Relaxed structures from a DFT study of Bi on Se's site in InSe (R3m)

They can include metastable forms and reference structures, such as a clean host or a free molecule. Learned potentials proposed many of the starting structures, and made any amorphous part.

A periodic cell (BiIn24Se23, charge +1), relaxed in DD-RSH-CAM:
48
Lattice="-8.0384 2.3205 -8.4174 -2.0096 -8.1217 -8.4174 -10.048 1.1602 8.4174" pbc="T T T"
In -10.074 -5.824 -14.035
Se -10.034 -3.517 -12.785
Se -6.035 -5.789 -9.678
Se -12.041 -2.326 -9.719
Se -8.042 -2.32 -9.678
Se -10.055 -5.791 -9.615
In -16.067 -4.643 -8.441
In -12.094 -4.618 -8.406
In -8.032 -4.628 -8.399
In -10.06 -1.139 -8.446
In -3.958 -4.65 -5.659
In -14.067 -1.16 -5.687
In -5.99 -1.108 -5.663
In -16.099 -4.635 -5.64
In -12.107 -4.621 -5.569
In -7.983 -4.586 -5.554
In -18.093 -1.228 -5.648
In -10.064 -1.156 -5.631
Se -14.147 -5.814 -4.371
Se -5.938 -5.794 -4.399
Se -16.053 -2.321 -4.403
Se -12.093 -2.268 -4.384
Se -4.017 -2.329 -4.414
Se -7.985 -2.22 -4.4
Se -14.033 1.105 -4.391
Se -10.065 1.154 -4.369
Se -6.037 1.179 -4.376
Bi -10.047 -5.81 -4.035
Se -12.018 -4.684 -1.314
Se -8.048 -4.655 -1.3
Se -14.061 -1.158 -1.296
Se -10.037 -1.168 -1.269
Se -2.01 -1.153 -1.313
Se -6.034 -1.14 -1.284
Se -12.057 2.326 -1.292
Se -16.085 2.365 -1.296
In -14.038 -3.483 -0.06
In -6.013 -3.476 -0.07
In -16.067 0.016 -0.059
In -10.046 -3.494 -0.03
In -12.058 0.004 -0.035
In -8.039 -0.012 0.007
In -4.009 -0.003 -0.026
In -0.025 -0.018 -0.01
In -12.047 0.004 2.781
In -4.025 0.004 2.785
In -8.055 -0.061 2.854
Se -10.094 -1.26 4.021

A periodic cell (BiIn24Se23, net moment 1 μB), relaxed in DD-RSH-CAM:
48
Lattice="-8.0384 2.3205 -8.4174 -2.0096 -8.1217 -8.4174 -10.048 1.1602 8.4174" pbc="T T T"
In -10.069 -5.817 -14.055
Se -10.027 -3.509 -12.803
Se -6.034 -5.79 -9.694
Se -12.042 -2.325 -9.728
Se -8.042 -2.324 -9.704
Se -10.054 -5.799 -9.632
In -16.069 -4.65 -8.457
In -10.053 -1.152 -8.455
In -12.095 -4.627 -8.413
In -8.031 -4.626 -8.4
In -16.089 -4.64 -5.662
In -3.974 -4.643 -5.654
In -14.057 -1.149 -5.694
In -5.999 -1.134 -5.656
In -12.063 -4.643 -5.592
In -8.025 -4.605 -5.574
In -10.053 -1.161 -5.645
Se -14.132 -5.812 -4.395
Se -5.954 -5.79 -4.402
Se -16.051 -2.32 -4.425
Se -12.084 -2.275 -4.406
Se -4.005 -2.322 -4.406
Se -7.995 -2.233 -4.39
Se -14.031 1.115 -4.397
Se -10.059 1.157 -4.389
Se -6.033 1.177 -4.398
Bi -10.043 -5.809 -3.987
Se -12.048 -4.666 -1.302
Se -8.033 -4.65 -1.303
Se -14.07 -1.165 -1.303
Se -10.044 -1.17 -1.292
Se -2.014 -1.156 -1.311
Se -6.028 -1.146 -1.308
Se -16.089 2.326 -1.285
Se -12.062 2.319 -1.312
In -6.007 -3.471 -0.069
In -14.06 -3.479 -0.042
In -10.047 -3.491 -0.044
In -16.077 -0.014 -0.04
In -12.061 -0.001 -0.048
In -8.037 -0.025 0.002
In -4.019 0.001 -0.034
In -0.022 -0.016 -0.022
In -10.049 -3.526 2.752
In -12.044 0.005 2.762
In -8.043 -0.016 2.829
In -4.027 0.011 2.774
Se -10.083 -1.24 4.004

A periodic cell (BiIn24Se23, charge -1), relaxed in DD-RSH-CAM:
48
Lattice="-8.0384 2.3205 -8.4174 -2.0096 -8.1217 -8.4174 -10.048 1.1602 8.4174" pbc="T T T"
In -10.06 -5.809 -14.072
Se -10.02 -3.501 -12.826
Se -10.049 -5.808 -9.654
Se -6.038 -5.793 -9.709
Se -12.041 -2.324 -9.73
Se -8.045 -2.326 -9.733
In -16.067 -4.658 -8.466
In -10.043 -1.169 -8.461
In -12.09 -4.639 -8.421
In -8.031 -4.622 -8.4
In -4.051 -4.629 -8.435
In -6.044 -1.217 -8.437
In -16.086 -4.637 -5.679
In -10.043 -1.166 -5.657
In -14.054 -1.135 -5.698
In -12.007 -4.671 -5.62
In -8.093 -4.646 -5.596
In -3.992 -4.635 -5.647
In -6.011 -1.163 -5.649
Se -14.121 -5.805 -4.432
Se -5.972 -5.789 -4.421
Se -16.05 -2.318 -4.442
Se -12.08 -2.282 -4.442
Se -8.005 -2.252 -4.395
Se -3.991 -2.311 -4.406
Se -14.032 1.123 -4.408
Se -10.053 1.163 -4.419
Se -6.028 1.173 -4.423
Bi -10.048 -5.805 -3.908
Se -12.089 -4.635 -1.267
Se -8.012 -4.639 -1.279
Se -14.077 -1.169 -1.301
Se -10.054 -1.164 -1.313
Se -2.019 -1.159 -1.293
Se -6.021 -1.149 -1.327
Se -16.094 2.279 -1.252
Se -12.067 2.312 -1.327
In -10.049 -3.475 -0.054
In -5.991 -3.458 -0.062
In -12.061 -0.001 -0.059
In -8.036 -0.036 0.004
In -4.035 0.007 -0.041
In -0.021 -0.008 -0.029
In -10.042 -3.507 2.736
In -12.041 0.007 2.742
In -4.033 0.014 2.762
In -8.027 0.061 2.806
Se -10.067 -1.22 3.972
